Computed values

crystal & symmetry & method & result & observed \\
\hline
La$_2$NiRhZn$_4$ & Amm2, No. 38 & r²SCAN & C11 99.8 GPa; C12 95.3 GPa; C13 51.8 GPa; C22 120 GPa; C23 54.9 GPa; C33 110 GPa & - \\
Er$_5$(BO$_3$)$_2$F$_9$ & C2/c, No. 15 & r²SCAN & number of electrons in occupied 5d states per Er atom 1.0; occupied Er 5d band center relative to the valence band maximum -3.49 eV; number of electrons in occupied 2p states per B atom 1.0; occupied B 2p band center relative to the valence band maximum -4.24 eV; number of electrons in occupied 2p states per O atom 4.9; occupied O 2p band center relative to the valence band maximum -2.30 eV & - \\
Sr4NiSb3O12 & Im-3m & r2SCAN+U & shortest Sb–O bond length 1.96 Å; shortest Ni–O bond length 2.08 Å; shortest Sr–O bond length 2.86 Å & - \\
In$_2$USnCl$_8$ & P$\bar{1}$, No. 2 & r2SCAN+rVV10 & indium electric field gradient (V$_{zz}$) -6.78 ×10²¹ V/m²; EFG asymmetry parameter η at the In site 0.60; size of the In NMR quadrupolar coupling C$_Q$ 127 MHz; highest pure quadrupole resonance frequency of indium 20.5 MHz; tin electric field gradient (V$_{zz}$) -7.48 ×10²¹ V/m²; EFG asymmetry parameter η at the Sn site 0.59 & - \\
GdTa$_3$O$_9$ & C2/m, No. 12 & r²SCAN & magnitude of the spin contribution to the gadolinium magnetic moment in the presence of SOC 6.86 Bohr magnetons & - \\
Cs2NaV3F12 & R-3 & r2SCAN+U & enthalpy of formation -3.22 eV per atom & - \\
cubic PdS$_2$ & - & HSE06 & computed band gap 0.00 eV & PdS2 (Pbca): band gap 0.7 eV \\
C$_{15}$H$_{11}$IO$_4$ & P$\bar{1}$, No. 2 & r2SCAN+rVV10 & avg. Bader vol. (C) 9.9 Å^3; avg. Bader vol. (H) 6.4 Å^3; avg. Bader vol. (O) 16.0 Å^3; avg. Bader vol. (I) 44.1 Å^3 & - \\